DFT results

Task: estimate the r²SCAN+U result for Li2SrPuCl8 in P-1.
Answer: mean atomic volume 27 A^3/atom

Q: What does r²SCAN give for W2Ir5Pd in Amm2?
A: The mean atomic volume is 15 A^3/atom.

Q: What does r²SCAN+U give for Mn3Fe2Sb(PO4)6 in P1?
A: The mean atomic volume is 12 A^3/atom.

Q: What does r²SCAN+U give for V2Cu3Bi4O14 in No. 2?
A: The mean atomic volume is 13 A^3/atom.
Measurements on it find a volume of 13.40 Å³/atom (293 K, diffraction).

Task: estimate the r²SCAN result for Pt3Si2 in No. 63.
Answer: mean atomic volume 15 A^3/atom

Task: estimate the r²SCAN result for Ga4Pd7Y3 in No. 12.
Answer: mean atomic volume 18 A^3/atom

Task: estimate the r²SCAN+rVV10 result for La5BaTe6 in No. 12.
Answer: mean atomic volume 35 A^3/atom

Task: estimate the r²SCAN result for Pd8V in No. 139.
Answer: mean atomic volume 15 A^3/atom

Q: What does r²SCAN give for SnGaZn in No. 216?
A: The mean atomic volume is 21 A^3/atom.

Task: estimate the r²SCAN result for Ni5Pt7 in Pm.
Answer: mean atomic volume 14 A^3/atom

Task: estimate the r²SCAN+U result for ZnCuAg2Ba2F14 in No. 15.
Answer: mean atomic volume 14 A^3/atom

Q: What does r²SCAN+U give for CrIn2F5 in No. 2?
A: The mean atomic volume is 17 A^3/atom.